DFT results

Task: estimate the DFT (PBE) result for GaCrS3 (Fddd, No. 70).
Answer: largest atomic moment 2.56 μB, magnetisation 0.00 T and lead of parallel spins over the best other order -12 meV per magnetic atom

Task: estimate the r²SCAN+rVV10 result for LiCoN (Pnma, No. 62).
Answer: volume 9.9 Å³ per atom

Q: What does r2SCAN meta-GGA give for Fe7As (I4/mmm, No. 139)?
A: The density is 7.95 g/cm³, the energy above competing phases is 20 meV/atom, the cohesive energy is 4.46 eV/atom and the states at Fermi level is 0.54 per eV per atom.

Q: What does r²SCAN+U give for α-CoV2O6?
A: The density is 4.24 g/cm³ and the energy above competing phases is -17 meV/atom.

Task: estimate the r²SCAN+rVV10 result for MgBeF4 (I-4).
Answer: formation energy -3.56 eV per atom

Task: estimate the DFT (PBE) result for Fe3Al (Fm-3m).
Answer: volume 11.8 Å³ per atom

Q: What does r²SCAN+rVV10 give for Eu4BrCl6F (Pmn21, No. 31)?
A: The formation energy is -2.94 eV per atom.

Task: estimate the DFT (PBEsol) result for Na3Co4Ge4 (I-43m, No. 217).
Answer: volume 16.4 Å³ per atom

Task: estimate the HSE06 hybrid DFT result for Ca3MgPb2 (I-42d, No. 122).
Answer: calculated band gap 1.02 eV

Experimentally, K2CuF4 (I4/mmm) has a density of 3.29 g/cm³.
Q: What does r²SCAN+rVV10 give for K2CuF4 (P21/c, No. 14)?
A: The density is 3.31 g/cm³, the energy above competing phases is 38 meV/atom and the cohesive energy is 3.91 eV/atom.

Q: What does r2SCAN meta-GGA give for CsMnFe2Se4 (P2)?
A: The formation energy is -0.84 eV per atom.

Q: What does DFT (PBEsol) give for Co3NiBeB3 (P21/m, No. 11)?
A: The density is 7.37 g/cm³ and the states at Fermi level is 0.09 per eV per atom.

Q: What does r²SCAN+U give for Mn2CrCl6 (P42/mnm)?
A: The largest atomic moment is 4.45 μB, the magnetisation is 0.00 T and the lead of parallel spins over the best other order is -23 meV per magnetic atom.

Q: What does r²SCAN+rVV10 give for NaNbV2O8 (P21/m, No. 11)?
A: The density is 3.72 g/cm³, the energy above competing phases is 24 meV/atom and the cohesive energy is 6.01 eV/atom.

Q: What does an optimally tuned hybrid (PBE-based, with a spin-orbit correction) give for Li6SrON2 (R3m)?
A: The calculated excess of the least direct gap over the band gap, by the optimally tuned hybrid is 0.66 eV.

Q: What does DFT (PBE) give for NaZnAs (P4/nmm, No. 129)?
A: The density is 4.33 g/cm³, the energy above competing phases is -81 meV/atom and the cohesive energy is 2.14 eV/atom.

Q: What does r²SCAN linear response, mean field give for Li2Mg2Mn3As4 (I-42m, No. 121) (transition: Néel)?
A: The mean-field Néel temperature by linear response is 903 K.

Q: What does HSE06+D3 give for AgTcCl6 (C2, No. 5)?
A: The largest atomic moment is 1.90 μB, the magnetisation is 0.13 T and the lead of parallel spins over the best other order is 24 meV per magnetic atom.

Task: estimate the r²SCANh result for TlY3F10 (Fm-3m, No. 225).
Answer: calculated least direct gap 7.26 eV, calculated band gap with spin-orbit coupling 6.75 eV, density 5.65 g/cm³ and energy above competing phases -14 meV/atom

In the lab, CuAl (C2/m) shows a volume of 14.03 Å³/atom (diffraction).
Q: What does r2SCAN meta-GGA give for CuAl (P4/mmm, No. 123)?
A: The volume is 12.9 Å³ per atom.

Task: estimate the G0W0 with the Bethe-Salpeter equation (from r²SCAN) result for LiBrO3 (Pnma, No. 62).
Answer: energy of the lowest direct exciton by G0W0 and the Bethe-Salpeter equation 5.47 eV and calculated binding energy of the exciton that the optical gap counts 1.80 eV

Task: estimate the HSEsol result for MgZnS2 (R-3m).
Answer: magnetic moment 0.00 μB per atom

Task: estimate the r²SCAN linear response result for KPdF3 (I4/mcm, No. 140).
Answer: magnon bandwidth by linear response 328 meV, Curie-Weiss temperature by linear response -917 K and magnon speed by linear response 132.2 km/s

Q: What does evGW0 give for Li8Sb2O9 (P-1, No. 2)?
A: The calculated band gap is 6.33 eV.